r2SCAN meta-GGA gives Co(Pt) in Ir₇Pt [#65] (on 1 of 4 sublattice sites) a substitution energy of -0.37 eV.

DFT-LDA predicts that MnCoSi [#62] has a formation energy of -0.44 eV/atom.

DFT (PBE) gives CdSnO3 [R32] (remark: doubtful) a hole mass (harmonic mean over directions) of 1.758 m_e.

DFT (PBE) predicts that Se(O) in HfSiO [#129] (on 1 of 8 sublattice sites) has a density of states within about 0.4 eV of the Fermi level of 0.235 states/eV per atom.

PBE+D3(BJ) predicts that an ultrathin sheet of anhydrous lithium hydroxide [#129] (3-layer-thick film) has an electron affinity of 1.05 eV.

r2SCAN+rVV10 predicts that an ultrathin sheet of SnSSe [#156] (2-layer-thick film) has an electron affinity of 5.18 eV.

DFT (PBEsol) gives the (11-20) surface of Cd5S4Se [R3m] (4.2 Å film) an ionization potential of 5.91 eV.

r2SCAN+D3(BJ) predicts that Br(Se) (site 1 of 2) in HfSeS [#164] (on 1 of 16 sublattice sites) has a computed widest gap near the Fermi level of 0.353 eV and a computed gap between filled and empty levels of 0.000 eV.

DFT (PBEsol) predicts that TaNbC₂ [#187] has a density of states at the Fermi level of 0.439 states/eV per atom and a mean Fermi velocity of 6.221 10⁵ m/s.

DFT (PBE) predicts that the (001) surface of InBi [P4/nmm] (15.0 Å film) has a mean distance to the nearest neighbour of 3.121 Å, a distance between the film's outermost nuclei of 13.76 Å and a shortest distance between two atoms of 3.079 Å.

DFT (PBE) predicts that Al2GaNb3N8 [Pm] has an electron effective mass of 1.06 m_e.

DFT (PBE) predicts that monoclinic bismuth orthovanadate [#15] has a volume of 12.7 Å³/atom. Measurements on it find a volume of 12.88 Å³/atom (295 K, diffraction).

DFT (PBEsol) predicts that FeSi-type cobalt monosilicide(001) (film 11.0 angstroms in thickness) has a surface energy of 2.25 J/m2.

PET-MAD-S 1.6 (machine-learned potential) predicts that S(Sb) in InAlPSb [#160] (on 1 of 7 sublattice sites) has a substitution energy of -1.27 eV.

DFT (PBE) predicts that the (11-20) surface of HfGa [P-6m2] (10.9 Å film) has a surface energy of 1.30 J/m2.

PBEsol+SOC gives the (11-20) surface of ScNb [P-6m2] (7.7 Å film) a work function of 3.19 eV.

MACE-MPA-0+D3(BJ) (machine-learned potential) gives a sheet of HfSn3S8 [P-3m1] (2 layers) a cleavage energy of 0.39 J/m2.

MACE-MPA-0 (machine-learned potential) predicts that Cd₂Zn₃Se₂Te₃ [#160] has a formation energy of -0.54 eV/atom.

DFT (PBEsol) predicts that Te(As) in V₃As₂Se₃ [#189] (on 1 of 6 sublattice sites) (remark: not the ground state) has a density of states within about 0.4 eV of the Fermi level of 0.747 states/eV per atom, a spin polarisation near the Fermi level of 41.20 %, a net spin moment of the cell of 10.55 μB and a largest spin moment on one atom of 1.132 μB.

LAK gives PdRuSi [#189] a computed band gap of 0.00 eV.

DFT-LDA predicts that neutral Ni(Si) (next to 2 Co, 2 Ni, 4 Si and 2 Ti) in Ti₂CoNi₃Si₆ [#38] (24-atom cell, μ_i = μ_i(pure element)) (remark: doubtful: it includes the strain energy of another functional's geometry) has a formation energy of 1.35 eV.

DFT (PBEsol) predicts that neutral Si(Sn) (site 1 of 2) in SnGeSiN₄ [#6] (28-atom cell, μ_i = μ_i(pure element)) has a formation energy of -3.96 eV.

SCAN predicts that L10 PdZn [P4/mmm] has a density of states within about 0.4 eV of the Fermi level of 0.219 states/eV per atom.

r2SCAN meta-GGA gives the (0001) surface of β-MoSi2 [P6222] (13.1 Å film) a work function of 4.11 eV. As measured, MoSi2 (I4/mmm) has a work function of 4.73 eV.

revPBE+D3(BJ) predicts that cubic sodium tetraselenoantimonate(001) [#217] (film 14.8 angstroms in thickness) (remark: doubtful: it includes the strain energy of another functional's geometry) has a surface energy of 0.55 J/m2.

DFT (PBEsol) gives pyrite-type palladium diselenide(100) (film 12.4 angstroms in thickness) a density of states within about 0.2 eV of the Fermi level of 0.467 states/eV per atom.

DFT (PBEsol) gives neutral V(Hf) in HfTi₃O₈ [#115] (supercell of 48 atoms) a mean outward shift of the defect site's first shell of neighbours of 0.176 Å and a largest shift of a host atom of 0.545 Å.

PBE+D3(BJ) gives the (11-20) surface of Ge2SiC [P3m1] (3.6 Å film) (remark: doubtful: the gap is so narrow that the bands may be crossed or inverted) a computed smallest direct gap of 0.034 eV.

PET-OMat-S (machine-learned potential) predicts that GeSnC₂ [#160] has a volume of 14.8 Å³/atom.

DFT (PBE) predicts that InGaN₂ [#156] has a lattice constant a of 3.398 Å, a lattice constant c of 5.562 Å, a density of 6.346 g/cm³, a mean distance to the nearest neighbour of 2.017 Å and a mean distance from Ga to its 4 nearest neighbours of 2.025 Å.

DFT (PBE) gives a neutral Co-on-Ge antisite in Ti4Co7Ge6 [Im-3m] (34-atom cell, from the pure elements) a formation energy of 1.33 eV.

PBEsol+D3 gives an ultrathin sheet of Sb₂S₂BrI [#31] (layer count 1) an ionization potential of 5.70 eV.